Simulation summary

| Formula | Symmetry | System | measured | Theory | Remark | Result |
|---|---|---|---|---|---|---|
| rhombohedral Al2In5P5Sb2 | R3m, #160 | - | - | PET-OMat-S (machine-learned potential) | - | bulk modulus 54 GPa |
| tetragonal MnMoB2 | I41md, #109 | - | - | DFT (PBE) | - | lattice constant a 3.050 Å; lattice constant c 16.28 Å; density 7.565 g/cm³; mean distance to the nearest neighbour 2.036 Å |
| ScBiSTe2 | - | 2D sheet | - | DFT (PBE) | doubtful | ionization energy 5.86 eV |
| trigonal Sn3SeTe2 | P-3m1, #164 | (0001) biaxial strain, ε = -1.5% | - | WC | - | energy relative to the unstrained cell 3.181 meV/atom; mean in-plane stress, positive in tension -1.156 GPa |
| WMo6C7 | P-6m2 | +0.8% biaxial strain in the (11-20) plane | - | r2SCAN meta-GGA | - | strain normal to the (11-20) plane -0.467 % |
| Sc2Se2Te | - | sheet | - | PBE+SOC | - | hole mass (harmonic mean over directions) 0.160 m_e |
| monoclinic BiSbTe3 | Cc, #9 | 0.5 GPa | - | DFT (PBE) | - | lattice constant a 11.52 Å; lattice constant b 8.091 Å; lattice constant c 7.806 Å; density 6.835 g/cm³; mean distance to the nearest neighbour 2.942 Å; shortest distance from Bi to its first shell of neighbours 3.013 Å |
| cubic BiAg2Li | Fm-3m, #225 | at the lattice parameters of LiAg2Sb | - | DFT (PBE) | - | mean Fermi velocity 8.261 10⁵ m/s |
| A15 IrMo3 | - | - | - | DFT (PBEsol) | - | volume 15.1 Å³ per atom |
| tetragonal tungsten trioxide | P-421m, #113 | - | WO3 (P21/c): band gap 2.8 eV (n-type) | RPBE | - | computed band gap 1.23 eV |
| Na2O | Pn-3m | at 2 GPa | - | PET-OMat-S (machine-learned potential) | without LO-TO splitting | highest zone-center phonon 470 cm⁻¹ |
| orthorhombic Pb2Sr2O3S | Fmm2, #42 | (001) biaxial strain, ε = +1.6% | - | rev-vdW-DF2 | - | lattice constant a 7.811 Å; lattice constant b 10.67 Å; lattice constant c 8.207 Å; density 6.504 g/cm³; mean distance to the nearest neighbour 2.483 Å; shortest distance from S to its first shell of neighbours 2.818 Å |
| orthorhombic titanium orthosilicate | Cmmm, #65 | +1.5% biaxial strain in (010), no Poisson relaxation | - | PET-MAD-S 1.6 (machine-learned potential) | without LO-TO splitting | highest zone-center phonon 841 cm⁻¹ |
| tetragonal WSnTe8 | P422, #89 | - | - | PET-OMat-S (machine-learned potential) | - | volume 34.5 Å³ per atom |
| wurtzite magnesium telluride | - | (11-20) biaxial strain, ε = +2.4% | unstrained MgTe (P63mc): volume 33.00 Å³/atom (diffraction) | PET-MAD-S 1.6 (machine-learned potential) | - | volume 34.7 Å³ per atom |
| Pb2HfTiO6 | P4/mmm | at 10 GPa | - | MACE-MPA-0 (machine-learned potential) | - | volume 12.8 Å³ per atom |